Experiment gives Fe2As (P4/nmm) a bulk modulus of 168.6 GPa (high-pressure synchrotron X-ray diffraction). Calculations on Fe2As (P4/nmm) with rev-vdW-DF2 yield a B_0 of 154 GPa.
Calculations on half-Heusler LaPdBi with vdW-DF2 yield a B_0 of 57 GPa.
Experiment gives ZnTe (F-43m) a bulk modulus of 51 GPa (cubic ZnS type, mean cation polyhedral modulus, equals crystal's by symmetry). With revPBE, we obtain for ZnTe a B_0 of 39 GPa.
In experiments on KNiF3 (Pm-3m), the bulk modulus is 85.1 GPa (adiabatic). With revPBE+D3, we obtain for perovskite KNiF3 (Pm-3m) a B_0 of 72 GPa.
When OsB2 (Pmmn) is measured, the bulk modulus is 365 GPa (X-ray diffraction under pressure). Calculations on RuB2-type OsB2 with MS2 yield a B_0 of 336 GPa.
In experiments on HgIn2Te4 (I-42m), the bulk modulus is 29.9 GPa (defect stannite, single crystal, 77 K, ultrasonic). Calculations on defect stannite HgIn2Te4 with BLYP yield a B_0 of 17 GPa.
As measured, NaF (Fm-3m) has a bulk modulus of 46.7 GPa (villiaumite, piston-cylinder compression). Calculations on rocksalt NaF (Fm-3m) with optB88-vdW yield a B_0 of 51 GPa.
Experimentally, Co2SiO4 (Pnma) has a bulk modulus of 148.2 GPa (ultrasonic resonance). With PBEsol, Reuss's bound, as under hydrostatic pressure, we obtain for olivine Co2SiO4 a B_0 of 142 GPa.
In experiments on Ca3Cr2Si3O12 (Ia-3d), the bulk modulus is 162 GPa (uvarovite, garnet, single crystal, 298 K, adiabatic). With r2SCAN+rVV10, we obtain for Ca3Cr2Si3O12 garnet a B_0 of 166 GPa.
Calculations on monoclinic Cu2GeS3 (Cc) with LAK yield a B_0 of 74 GPa.
In experiments on YTiO3 (Pnma), the bulk modulus is 163 GPa (orthorhombic perovskite (GdFeO3 type), 295 K, synchrotron powder XRD in diamond-anvil cell). Calculations on perovskite YTiO3 (Pnma) with r2SCAN+U, Reuss's bound at 300 K yield a B_0 of 175 GPa.
Experimentally, LaGaO3 (Pnma) has a bulk modulus of 165 GPa (second-order Birch-Murnaghan fit to published V-P data). Calculations on orthorhombic LaGaO3 (Pnma) with DFT (LDA) yield a B_0 of 187 GPa.